First-principles data

When Tl2P2S6 (Immm) is calculated with r2SCAN+rVV10, the formation energy is -0.42 eV per atom.
We ran r2SCANh on SnGaAgS4 (I-4) (remark: without LO-TO splitting) and found that its highest zone-center phonon is 362 cm⁻¹.
When VZr11O24 (P1) is calculated with r2SCAN meta-GGA, the density is 5.67 g/cm³, the energy above competing phases is 22 meV/atom and the cohesive energy is 7.39 eV/atom.
When NaRuO2 (C2/m) (u: 1.0, j: 0.1, double counting: following, bands: r2scan, kelvin: 1300) is calculated with r2SCAN+DMFT at 1300 K with U = 1 eV and J = 0.1 eV (remark: with mostly assumed scattering), the paramagnet's electronic thermal conductivity at 1300 K by DMFT is 4.1 W/(m K).
Experimentally, NaAuSn (Pnma) has a volume of 22.83 Å³/atom (diffraction). When NaAuSn (Pnma) is calculated with r2SCAN meta-GGA, the volume is 23.3 Å³ per atom.
We ran r2SCAN meta-GGA on Nb3YO9 (P2_1/m) and found that its density is 5.29 g/cm³, its energy above competing phases is 16 meV/atom and its cohesive energy is 6.91 eV/atom.
We ran r2SCAN+rVV10 on Mg3TeO6 (R-3) and found that its static dielectric constant is 8.4.
When a (110)-oriented surface of BeAg2SiSe4 (I-4) is calculated with r2SCAN meta-GGA, the surface energy is 0.53 J/m².
We ran r2SCAN meta-GGA on wurtzite-stannite MgCu2SiS4 and found that its lattice thermal conductivity in its best direction at 300 K by the Boltzmann equation in r2SCAN is 5.34 W/(m K).
We ran r2SCAN meta-GGA on AlMg (P4/mmm) and found that its density is 2.27 g/cm³, its energy above competing phases is 23 meV/atom, its cohesive energy is 2.65 eV/atom and its states at Fermi level is 0.37 per eV per atom.
When the (001) surface of Ca3Al2Sn2SiO12 (I41/acd) is calculated with r2SCAN meta-GGA (remark: may be polar), the surface energy is 1.96 J/m².
We ran G0W0 from PBEsol on Ca4Se3 (R-3m) (start: PBEsol) and found that its quasiparticle weight Z at the Fermi level by G0W0 from PBEsol is 0.615, its narrowing of the bands at the Fermi level by G0W0 from PBEsol is -30 % and its occupied bandwidth by G0W0 from PBEsol is 2.10 eV.
We ran r2SCAN meta-GGA on calcium-ferrite-type Ga2CaO4 and found that its lattice thermal conductivity in its best direction at 300 K by the Boltzmann equation in r2SCAN is 10.65 W/(m K) and its rise in the lattice thermal conductivity in r2SCAN at 300 K with one isotope of each element is 0.88 %.
When AlIn2P3 (Imm2) is calculated with r2SCANh, the computed band gap is 2.33 eV.
We ran r2SCAN meta-GGA on Zr3ScN4 (Pm-3m) and found that its shear modulus is 172 GPa and its Young's modulus is 420 GPa.
When Ba7As3 (P6_3mc) is calculated with r2SCAN meta-GGA, the density is 4.53 g/cm³, the energy above competing phases is 13 meV/atom, the cohesive energy is 3.29 eV/atom and the states at Fermi level is 0.16 per eV per atom.